Simulation summary

In the lab, MnP (Pnma) shows a volume of 12.34 Å³/atom (diffraction). PET-MAD-S 1.6 (machine-learned potential) predicts that MnP [Pnma] has a mean atomic volume of 11.1 Å³/atom.
PET-OMAD-S (machine-learned potential) predicts that LiZnPSe4 [I-4, tetragonal] has a mean atomic volume of 24.3 Å³/atom.
GGA-PBE gives B2 MoW a mean atomic volume of 15.9 Å³/atom.
Experiment gives NiSn (P63/mmc) a volume of 18.18 Å³/atom (diffraction). GGA-PBEsol gives NiSn [Pnma, orthorhombic] a mean atomic volume of 16.2 Å³/atom.
Measurements on SrMgF4 (P21) find a volume of 13.31 Å³/atom (298 K, diffraction). r²SCAN gives SrMgF4 [P4/mmm] a mean atomic volume of 13.0 Å³/atom.
GGA-PBEsol gives Al2CO [P-6m2] a mean atomic volume of 10.5 Å³/atom.
MACE-MPA-0 (machine-learned potential) predicts that HfTiO4 [Pmn21, orthorhombic] has a mean atomic volume of 19.2 Å³/atom.
GGA-PBEsol predicts that Zn3CdS2SeTe [Cm, monoclinic] has a mean atomic volume of 23.4 Å³/atom.
PET-MAD-S 1.6 (machine-learned potential) predicts that CuSn4 [Ccce, orthorhombic] (remark: doubtful) has a mean atomic volume of 24.9 Å³/atom.
SevenNet-l3i5 (machine-learned potential) predicts that InAlO3 [R3c] has a mean atomic volume of 10.6 Å³/atom.
PET-MAD-S 1.6 (machine-learned potential) gives luzonite-type InGa3N4 a mean atomic volume of 12.4 Å³/atom.
CHGNet 0.3.0 (machine-learned potential) gives CuPt-ordered InGaP2 [R3m, rhombohedral] a mean atomic volume of 23.1 Å³/atom.
LDA gives Sc2AlGaN4 [Cm, monoclinic] a mean atomic volume of 9.9 Å³/atom.
vdW-DF-C09 gives PbGeSi [C2, monoclinic] a mean atomic volume of 27.4 Å³/atom.
GGA-PBE gives zinc-blende SiGe [F-43m, cubic] a mean atomic volume of 21.9 Å³/atom.
GGA-PBE gives B3 MgSe a mean atomic volume of 26.9 Å³/atom.